With r²SCAN, we obtain for Ba2RuSnO6 (P4/mmm) a cell volume per atom of 13.6 Å3/atom.

In the lab, PbS0.5Se0.5 (alloy, Fm-3m) shows a band gap of 0.33 eV (300 K). Calculations on ordered PbS0.5Se0.5 (P4/mmm) with GGA-PBEsol (remark: doubtful: the gap is so narrow that the bands may be crossed or inverted) yield a computed bandgap energy of 0.07 eV.

Calculations on MnFeGa (P63/mmc) with MACE-MPA-0 (machine-learned potential) (remark: without LO-TO splitting) yield an ω_max(Γ) of 267 cm^-1.

When SiO2 (P42/mnm) is measured, the optical gap is 8.75 eV (single crystal, 290 K, optical absorption threshold). With HSE06@PBE, we obtain for SiO2 (C2) a computed minimum vertical band gap of 7.473 eV.

Calculations on In3GaP4 (P-43m) (-2.4% uniaxial strain along [110]) with PBE+D3(BJ) yield a cell volume per atom of 24.1 Å3/atom.

With PET-MAD-S 1.6 (machine-learned potential), we obtain for Li4CuAsF3 (P6/mmm) a bulk modulus of 43 GPa.

With LDA, we obtain for ordered PbS0.25Se0.75 (Pmm2) (remark: doubtful: the gap is so narrow that the bands may be inverted) an average electron effective mass of 0.13 m_e.

With GGA-PBEsol, we obtain for AlB2-type ThAl2 (+1.2% uniaxial strain along [0001]) a minimum optical phonon frequency ω_min at the Γ point (imaginary modes negative) of 143.7 cm^-1.

Calculations on ordered MgS0.5Se0.5 (P-4m2) with PBE0 yield a computed bandgap energy of 4.40 eV.

Calculations on In2NP (P3m1) (+1.5% shear strain between [11-20] and [0001]) with PET-OMAD-S (machine-learned potential) yield an elastic strain energy of 0.395 meV atom⁻¹ and a stress in shear of 0.409 GPa.

In the lab, unstrained CrVO4 (Cmcm) shows a volume of 11.38 Å³/atom (diffraction). With GGA-PBEsol, we obtain for CrVO4-III (+0.8% biaxial strain in the (010) plane) (remark: not the ground state) a cell volume per atom of 11.5 Å3/atom.

With GGA-PBE, we obtain for Co2SbAsS2 (P21) a unit-cell parameter a of 5.716 angstrom, a cell parameter along the b axis of 5.720 angstrom, a unit-cell edge length c of 5.726 angstrom, a mass density of 6.718 g/cc, a mean distance to the closest neighbouring atom of 2.335 angstrom and an interaxial angle β in the conventional cell of 90.86 degrees.